{"compound": "LiYI₄", "space_group": "P2/m", "method": "HSE06+D3", "volume [A^3/atom]": 38.3}
{"compound": "CeSiO4", "space_group": "I41/amd", "system": "(110) surface, 4.9 Å film", "method": "HSE06", "computed bandgap energy [eV]": 3.38}
{"compound": "MgNiIn₅", "space_group": "P4/mmm", "system": "substitutional Ag on the Mg site (Ag_Mg), 1 out of 4", "method": "HSE06", "ΔE_sub [eV]": 0.44}
{"compound": "Ca₃PBr₂Cl", "space_group": "P4/mmm", "method": "LAK", "computed bandgap energy [eV]": 2.23}
{"compound": "TaPtSe2Te2", "space_group": "Pm", "method": "optB88-vdW", "formation energy from the elements [eV/atom]": -0.40}
{"compound": "MnZn₂WO₆", "space_group": "R3", "method": "DD-r2SCANH", "remark": "not the ground state", "computed largest energy gap near the Fermi level [eV]": 3.054, "computed E_LUMO − E_HOMO [eV]": 3.054, "maximum local spin moment [μ_B]": 4.372}
{"compound": "SrMg₅In₂", "space_group": "Immm", "system": "(010) face, 4.3 Å thick film", "method": "HSE06", "remark": "doubtful", "near-Fermi-level density of states (DOS, window half-width ≈ 0.2 eV) [states/eV per atom]": 0.508}
{"compound": "RuRh2NiAl4", "space_group": "P4mm", "system": "neutral Al vacancy (next to 6 Al, 4 Rh and 4 Ru), 32-atom cell, from the pure elements", "method": "HSE06", "remark": "doubtful: it includes the strain energy of another functional's geometry", "defect formation energy [eV]": 4.68}
{"compound": "Ca2CuF8", "space_group": "C2/m", "system": "(100) surface, 13.3 Å film", "method": "PBEsol", "conduction band minimum below the vacuum level [eV]": 6.99}
{"compound": "TlFeBr4", "space_group": "Pnna", "method": "SevenNet-0 (machine-learned potential)", "remark": "not the ground state", "volume [A^3/atom]": 37.6, "lab value": "volume 33.91 Å³/atom (diffraction)"}
{"compound": "Pt₇Sn", "space_group": "Fm3̄m", "system": "substitutional Pd on the Pt site (Pd_Pt) (next to 12 Pt), 1 out of 28", "method": "HSE06", "near-Fermi-level density of states (DOS, window half-width ≈ 0.4 eV) [states/eV per atom]": 0.761}
{"compound": "Y₃NiIn₂Ga₃", "space_group": "P31m", "method": "r2SCAN", "near-Fermi-level density of states (DOS, window half-width ≈ 0.4 eV) [states/eV per atom]": 0.368}
{"compound": "CsH₄MnO₂F₄", "space_group": "C2/c", "method": "PBEsol", "maximum local spin moment [μ_B]": 3.635}
{"compound": "SrNi₂Sb₂", "space_group": "P4/nmm", "system": "(100) face, 6.7 Å thick film", "method": "LDA", "remark": "doubtful: it includes the strain energy of another functional's geometry", "surface energy per unit area [J m-2]": 1.13}
{"compound": "CdZnTe2", "space_group": "Cm", "method": "r2SCAN", "a [Å]": 7.741, "unit-cell parameter b [Å]": 4.469, "c lattice constant [Å]": 29.56}
{"compound": "Cd₄HgO₅", "space_group": "I4/m", "method": "OFR2", "remark": "doubtful: it includes the strain energy of another functional's geometry", "formation energy from the elements [eV/atom]": -0.97}
{"compound": "ScNiAl", "space_group": "P31m", "system": "substitutional Ga on the Al site (Ga_Al), 1 out of 9", "method": "r2SCAN", "remark": "doubtful: the cell's symmetry or starting geometry may have kept it from a lower structure", "a [Å]": 6.873, "c lattice constant [Å]": 3.442, "average nearest-neighbor distance at the 12-coordinate dopant site [Å]": 2.830}
{"compound": "Ti₄CO₃", "space_group": "Pm3̄m", "method": "MACE-MPA-0 (machine-learned potential)", "incompressibility [GPa]": 241}
{"compound": "ScFeAl₂", "space_group": "P4/mmm", "system": "(110) face, 6.2 Å thick film", "method": "r2SCAN+rVV10", "magnetization M [Bohr magnetons per atom]": 0.65}
{"compound": "AlB2-type ScB₂", "system": "substitutional P on the B site (P_B), 1 out of 16", "method": "AM05", "near-Fermi-level density of states (DOS, window half-width ≈ 0.4 eV) [states/eV per atom]": 0.288}
{"compound": "K₂CdSbH", "space_group": "P2₁/m", "system": "(100) face, 7.1 Å thick film", "method": "PBEsol", "conduction band minimum below the vacuum level [eV]": 1.26}
{"compound": "Ba₇Bi₃O₂", "space_group": "I4/mmm", "method": "r2SCAN+SOC", "near-Fermi-level density of states (DOS, window half-width ≈ 0.4 eV) [states/eV per atom]": 0.460}
{"compound": "BaNi₂Si", "system": "(100)-oriented slab, approx. thickness 10 Å, Sr instead of the outermost Ba", "method": "PBEsol", "near-Fermi-level density of states (DOS, window half-width ≈ 0.2 eV) [states/eV per atom]": 0.559}
{"compound": "AuBi", "space_group": "Fm3̄m", "method": "SevenNet-l3i5 (machine-learned potential)", "volume [A^3/atom]": 26.8}
{"compound": "Ta₂O₅", "space_group": "Cmmm", "system": "substitutional Y on the Ta site (Y_Ta), 1 out of 8", "method": "PBEsol", "remark": "doubtful: the moment doesn't fit the electron count, so bands are partly filled on this k-mesh", "total spin moment ms of the cell [μ_B]": 0.945, "maximum local spin moment [μ_B]": 0.181}
{"compound": "MgRu2B2", "space_group": "P4/mbm", "system": "Pt substituting for Ru, 1 in 12", "method": "HSE06", "near-Fermi-level density of states (DOS, window half-width ≈ 0.4 eV) [states/eV per atom]": 0.198}
{"compound": "KNaPb₂Br₆", "space_group": "R3", "system": "neutral Pb vacancy (V_Pb) (site 2 of 2), 30-atom supercell, referenced to the pure elements", "method": "HSE06", "remark": "doubtful: it includes the strain energy of another functional's geometry", "defect formation energy [eV]": 4.04}
{"compound": "B4 MgSe", "system": "substitutional I on the Se site (I_Se), 1 out of 36", "method": "LDA", "remark": "doubtful: it includes the strain energy of another functional's geometry", "ΔE_sub [eV]": 1.79}
{"compound": "Ca₆HfSe₅S₃", "space_group": "Fmm2", "method": "r2SCAN", "mean nearest-neighbour (NN) distance of selenium for a coordination number of 5 [Å]": 2.894}
{"compound": "Hg3ZnS4", "space_group": "P-43m", "system": "neutral Zn interstitial, 32-atom cell", "method": "r2SCAN0", "computed largest energy gap near the Fermi level [eV]": 1.696, "computed E_LUMO − E_HOMO [eV]": 1.696}
{"compound": "Cs₂CaCd₂Te₄", "space_group": "C2/m", "system": "neutral Te vacancy (V_Te) (3-fold site), 36-atom supercell, referenced to the pure elements", "method": "HSE06", "defect formation energy [eV]": 2.48}
{"compound": "Li₂YLuF₈", "space_group": "I4̄", "method": "WC", "formation energy from the elements [eV/atom]": -3.87}